| formula | symmetry | system | method | remark | calculated E_gap [eV] | experiment |
|---|---|---|---|---|---|---|
| rhombohedral bismuth phosphide | R3m, No. 160 | - | PBEsol | - | 0.0 | - |
| chalcopyrite copper gallium selenide | - | at 2 GPa | HSE06 | - | 1.3 | CuGaSe2 (I-42d) at ambient pressure: band gap = 1.6 eV |
| orthorhombic NbWMo2S8 | Imm2, No. 44 | -0.5% biaxial strain in the (010) plane | PBE+D3(BJ) | - | 0.0 | - |
| tetragonal KBiTi2O6 | P4/mmm, No. 123 | - | HSE03 | - | 3.1 | K0.5Bi0.5TiO3 (alloy, P4mm): optical gap = 3.01 eV (ceramic, direct, (αhν)^2 plot, UV-visible Tauc plot) |
| monoclinic InAlO3 | Cc, No. 9 | - | HSE06@PBE | - | 3.8 | - |
| monoclinic Zr3SiO8 | P2/m, No. 10 | on the lattice of Sn3SiO8 | HSE06@PBE | - | 4.7 | - |
| trigonal Hg2Zn2S3Se | P3m1, No. 156 | - | PBE+D3 | - | 0.2 | - |
| monoclinic NaBiO2 | C2/c, No. 15 | +1.5% uniaxial strain along [001] | PBE+D4 | - | 0.8 | - |
| ZnTe | F-43m | +1.6% biaxial strain in the (001) plane, other dimensions held | GW (G0W0 from PBE) | - | 2.0 | unstrained ZnTe (zincblende, F-43m): band gap = 2.3 eV |
| Ge4SSe2Te | Pm | +3% uniaxial strain along [001] | rev-vdW-DF2 | - | 0.5 | - |
| monoclinic CdSnO2 | P21/m, No. 11 | at 4 GPa | PBE0@PBE | - | 1.5 | - |
| orthorhombic sodium metasilicate | Cmc21, No. 36 | +2% biaxial strain in the (010) plane, other dimensions held | HSE06@PBE | - | 5.5 | - |
| trigonal GaAlNP | P3m1, No. 156 | - | HSE06+D3(BJ) | - | 0.0 | - |
| HfTiCN | P4/mmm | - | PBEsol | - | 0.0 | - |
| Sc6GaN7 | Immm | -1% biaxial strain in the (001) plane | PBEsol | doubtful: the gap is so narrow that the bands may be crossed or inverted | 0.1 | - |
| trigonal In2GaAl3N6 | P3m1, No. 156 | - | HSE06@PBE | - | 2.1 | - |
| titania (anatase) | - | - | PBE+SOC | - | 2.1 | band gap = 3.2 eV (anatase) |
| CoNiCu2 | Cmmm | - | r2SCAN | - | 0.0 | - |
| LaCuOS | P4/nmm | - | LDA | - | 1.6 | band gap = 3.1 eV (298 K) |
| orthorhombic Sr2ZrSnO6 | Pmm2, No. 25 | - | HSE06@PBE | - | 4.4 | - |
| CsKAgBiBr6 | F-43m | +1.5% biaxial strain in the (110) plane | HSE06@PBE | - | 2.0 | - |
| orthorhombic Sn3Ge3Si2 | Pmm2, No. 25 | - | PBE | - | 0.0 | - |
| cubic indium(I) oxide | Pn-3m, No. 224 | - | PBE+U | - | 0.0 | - |
| orthorhombic TaNiAl | Cmmm, No. 65 | - | PBEsol | - | 0.0 | - |
| Mo4S6TeSe | - | sheet | PBE | - | 1.6 | - |
| CdHgSTe | R3m | +1.5% shear strain between [1-100] and [0001] | PBEsol | - | 0.0 | - |
| rhombohedral TiCrC2 | R-3m, No. 166 | - | WC | - | 0.0 | - |
| rhombohedral Li2NbBiO6 | R3, No. 146 | -0.8% uniaxial strain along [1-100] | HSE06@PBE | - | 2.9 | - |
| tetragonal NaZn2In2 | I4/mmm, No. 139 | - | PBEsol | - | 0.0 | - |
| monoclinic Ga7N2P3As2 | Cm, No. 8 | - | PBEsol0 | - | 1.9 | - |
| Ge3SiO8 | Cmmm | +3% biaxial strain in the (001) plane, other dimensions held | HSE06@PBE | - | 3.5 | - |
| rock-salt potassium fluoride | - | +1.5% uniaxial strain along [111], other dimensions held | PBE+D3(BJ) | - | 6.1 | unstrained KF (rocksalt, Fm-3m): band gap = 10.7 eV |